Benchmark for 2H-TaS2

Lattice constant a. Calculations give 3.301 Å with PBE+D3(BJ), 3.32 Å with r²SCAN+D3(BJ) and 3.361 Å with rVV10. Experiment gives 3.315 Å (2H).

Debye temperature. Calculations give 274 K with r²SCAN+rVV10. In the lab it is 249 K (2H, CDW state, single crystal, calorimetric, low-temperature specific heat).